Calculated properties

1. PtRuV2 (Pmmm), 1/1 SL: SCAN+rVV10 (remark: doubtful: it includes the strain energy of another functional's geometry) formation enthalpy -0.5 eV per atom
2. quaternary Heusler GaCoFeMn (F-43m), 1/1 SL: DFT (LDA) D(E) averaged from about 0.4 eV below to about 0.4 eV above EF 0.912 states/eV per atom, degree of spin polarisation around EF 69.46 %, highest spin moment of any atom 2.247 μB
3. InScK2O4 (P-3m1), 1/1 SL: DFT-r2SCAN electron effective mass m* 0.49 m0
4. RuFeN4 (P2/m), 1/1 SL: DFT (LDA) mean atomic volume 8 Å3/atom
5. SnGeO4 (P-421m), 2/2 SL: B3PW91 computed energy gap 3.3 eV
6. Nb2Co2SiGe (P21/m), 2 + 2 superlattice: DFT-PBEsol formation enthalpy -0.7 eV per atom
7. SrInBi2 (P4/mmm): r2SCAN+D4 formation enthalpy -0.5 eV per atom
8. KRbH2S2O6 (P-1), 2/2 SL: TASK computed energy gap 6.3 eV
9. beta-MoB2 (R-3m): SevenNet-l3i5 (machine-learned potential) mean atomic volume 9 Å3/atom [measured: MoB2 (P6/mmm): volume = 8.36 Å³/atom (diffraction)]
10. CuMoTi (P4/nmm): MS0 D(E) averaged from about 0.4 eV below to about 0.4 eV above EF 0.522 states/eV per atom
11. GaAuBa (Pnma): PET-MAD-S 1.6 (machine-learned potential) bulk modulus B0 44 GPa
12. PdCuTe2Se2 (P2), 4 + 4 superlattice: SevenNet-0 (machine-learned potential) formation enthalpy -0.2 eV per atom